Calculated properties

With PBEsol, we obtain for A15 Nb an incompressibility of 176 GPa. When Nb (Im-3m) is measured, the bulk modulus is 171 GPa (isothermal, diamond anvil cell XRD). Calculations on CsEuTe2 (P63/mmc) (+2.4% uniaxial strain along [0001]) with PBEsol yield a volume per atom of 40.1 Å^3/atom. Calculations on Nb2TiN3 (Immm) with r2SCAN yield a first-shell Nb bond distance (max.) of 2.231 angstrom. Calculations on Ir7Cr (Fm-3m, cubic) (biaxially strained by +3% in the (111) plane) with LDA yield a volume per atom of 14.2 Å^3/atom. With r2SCAN+rVV10, we obtain for C18H10Cl2 (P-1, triclinic) a directionally averaged hole effective mass (harmonic mean) of 3.175 m_e. With MACE-MPA-0+D3(BJ) (machine-learned potential), we obtain for Cu2ZnIn2Se5 (Cm) (on the lattice of Cu2CdIn2Se5) an incompressibility of 47 GPa. With BLYP, we obtain for CrCs3O8 (I-42m, tetragonal) a magnetization M of 0.08 μ_B/atom. With PBEsol, we obtain for ordered Cd0.5Hg0.5S0.5Se0.5 (P3m1, trigonal) a computed electronic band gap of 0.00 eV. Calculations on ordered ScTe0.5Se0.5 (R3m, rhombohedral) (R3m configuration, 40% heteroatomic pairs) with mTASK yield a near-Fermi-level density of states (DOS, window half-width ≈ 0.4 eV) of 0.413 states/eV per atom. Calculations on RuV (Imma, orthorhombic) with optB86b-vdW yield a near-Fermi-level density of states (DOS, window half-width ≈ 0.2 eV) of 0.937 states/eV per atom and a ⟨v_F⟩ of 3.541 10⁵ m/s. Calculations on Sc2ZrIn (P4/mmm) with HSE12s yield an incompressibility of 76 GPa. Calculations on InAu (Pnma, orthorhombic) (+2.4% strain applied along the [100] axis) with PBEsol yield a volume per atom of 20.8 Å^3/atom. Calculations on FeCl2F6 (R-3) (on the lattice of OsCl2F6) with OFR2 (remark: doubtful: the average over energy may be far from the value at the Fermi level itself, and can even change the other way) yield a near-Fermi-level density of states (DOS, window half-width ≈ 0.2 eV) of 0.621 states/eV per atom. Calculations on ilmenite-type ZnGeO3 (R-3, rhombohedral) with r2SCAN yield a computed smallest direct gap of 3.279 eV. Calculations on NiLuLiGe (F-43m, cubic) with r2SCAN yield an E_form of -0.58 eV/atom. With PBEsol, we obtain for OsCoBa2O6 (Fm-3m, cubic) (remark: not the ground state) a volume per atom of 12.6 Å^3/atom. Calculations on NbSi7C8 (P3m1, trigonal) with r2SCAN yield a volume per atom of 10.8 Å^3/atom. With MACE-MPA-0 (machine-learned potential), we obtain for NaYBaSe3 (Cmcm, orthorhombic) a lowest zone-center optical phonon frequency (negative if imaginary) of 42.27 cm⁻¹. With PBEsol, we obtain for Cd2EuP2 (P-3m1, trigonal) a magnetization M of 1.40 μ_B/atom. As measured, it has a saturation moment per atom of 1.38 μB (trigonal CaAl2Si2-type, 1.8 K, magnetometry). With PBEsol, we obtain for L12 CrPt3 (Pm-3m) (+1.5% biaxial strain in the (110) plane) a computed electronic band gap of 0.00 eV. Calculations on SO2 (Aea2) (at 6 GPa) with rev-vdW-DF2 yield a volume per atom of 13.4 Å^3/atom. Experiment gives SO2 (Aea2) at ambient pressure a volume of 18.45 Å³/atom (143 K, diffraction). With PET-OMat-S (machine-learned potential), we obtain for ZnSrO2 (P4/mmm, tetragonal) (remark: without LO-TO splitting) a highest optical phonon frequency at Γ of 458 cm⁻¹. Calculations on Ta2Ti2HfN5 (R-3m, rhombohedral) with BEEF-vdW yield a volume per atom of 10.5 Å^3/atom. With LDA, we obtain for TiAgAl (P63/mmc) a near-Fermi-level density of states (DOS, window half-width ≈ 0.2 eV) of 0.940 states/eV per atom, a shear modulus (VRH average) of 65.76 GPa, a Hill-averaged Young's modulus of 169.7 GPa, a C11 of 254.0 GPa, a C12 of 103.8 GPa and a C13 of 78.75 GPa.